Computed values

| Formula | Space group | System | experimental value | Method | Remark | Result |
|---|---|---|---|---|---|---|
| In2Ga2PAs3 | #160 | +3% biaxial strain in the (10-10) plane | - | optPBE-vdW | - | lowest optical-branch frequency at the BZ center (negative for an imaginary mode) 36.97 cm⁻¹ |
| ScTa2Zn6 | #191 | - | - | PET-OMat-S (machine-learned potential) | - | average volume per atom 16.0 Å3/atom |
| ZrSe2 | R-3m | - | - | r2SCAN+rVV10 | without LO-TO splitting | top zone-centre optical mode 250 cm⁻¹ |
| stannite Cu2MnSnSe4 | I-42m | - | - | optB88-vdW | - | density of states within about 0.2 eV of the Fermi energy 0.141 states/eV per atom; near-EF spin polarization 17.00 %; maximum spin magnetic moment on a single atom 4.110 Bohr magnetons |
| Cd2ICl3 | #8 | - | - | vdW-DF3-opt1 | - | average volume per atom 27.7 Å3/atom |
| SnGe4S2Te3 | #8 | - | - | r2SCAN-L | doubtful: it relaxed to a cell whose proportions differ from the given one's by over 8% | average volume per atom 27.0 Å3/atom |
| ZnO | P3m1 | +2.4% biaxial strain in the (0001) plane, other dimensions held | - | GGA-PBEsol | - | lowest optical-branch frequency at the BZ center (negative for an imaginary mode) 59.02 cm⁻¹ |
| SnGe3C2 | P3m1 | - | - | DFT-LDA | - | calculated energy gap 0.00 eV |
| BeMg3Te4 | #8 | - | - | GGA-PBEsol | - | average volume per atom 30.2 Å3/atom |
| LaCu | P63/mmc | - | - | HSEsol | - | calculated energy gap 0.00 eV |
| MgGaAlSeSTe2 | #1 | +1.5% biaxial strain in the (010) plane, other dimensions held | - | GW (G₀W₀@r2SCAN) | - | calculated minimum direct band gap 3.241 eV |
| HgGaAlSe4 | #82 | - | - | GGA-PBEsol | - | ε(0) 12.3 |
| Hf2ZrSSe5 | #8 | -1% biaxial strain in the (001) plane | - | DD-r2SCANH | - | calculated energy gap 1.18 eV |
| Ag5BrI4 | #139 | +1% biaxial strain in the (110) plane | - | DSH+SOC | - | calculated minimum direct band gap 3.445 eV |
| Cs2LiAlCl6 | #225 | +2.25% biaxial strain in the (111) plane, other dimensions held | - | r²SCAN | - | lowest optical-branch frequency at the BZ center (negative for an imaginary mode) -63.09 cm⁻¹ |
| yttrium orthoaluminate (YAlO3) | #156 | -1% biaxial strain in the (0001) plane | - | DD-r2SCANH | - | calculated energy gap 5.76 eV |
| K3Au2I | #123 | - | - | SevenNet-0 (machine-learned potential) | - | G_VRH 7.38 GPa; aggregate Young's modulus Y (VRH) 18.95 GPa; elastic stiffness constant C11 27.10 GPa; elastic stiffness constant C12 7.37 GPa; elastic stiffness constant C13 9.62 GPa; elastic stiffness constant C33 24.19 GPa |
| Mo3S3Se2Te | #8 | - | - | GW (G₀W₀@r2SCAN) | - | calculated energy gap 1.24 eV |
| SrMgCu2Si2 | P-3m1 | - | - | r²SCAN | - | average volume per atom 18.2 Å3/atom |
| Al6PSb5 | #25 | - | - | PET-OMat-S (machine-learned potential) | - | lowest optical-branch frequency at the BZ center (negative for an imaginary mode) 48.72 cm⁻¹; orientation-averaged phonon thermal conductivity at 300 K 19.33 W/(m K); orientation-averaged phonon thermal conductivity at 300 K for isotopically pure material 19.61 W/(m K) |
| Cu2SiSe3 | #9 | - | a = 6.669, b = 11.797, c = 6.633 Å (single crystal, single-crystal X-ray diffraction, on the paper's own axes), density = 5.237 g/cm³ (β, monoclinic, X-ray density) | HSE | - | unit-cell edge length a 6.710 Å; cell length b 11.84 Å; c lattice constant 6.680 Å; mass per unit volume 5.156 g/cm^3; average nearest-neighbor distance ⟨dNN⟩ 2.320 Å; angle between the a and c axes of the conventional cell 107.9 deg |
| Zr8AlGa | P4/m | - | - | HSE | - | bulk modulus B 95 GPa |
| Mg3Zn2O5 | #12 | -0.75% biaxial strain in the (010) plane | - | rigid-ion Morse (force field) | - | lowest optical-branch frequency at the BZ center (negative for an imaginary mode) 149.9 cm⁻¹ |
| LuTaN2O | #42 | - | - | GGA-PBEsol | - | average volume per atom 12.0 Å3/atom |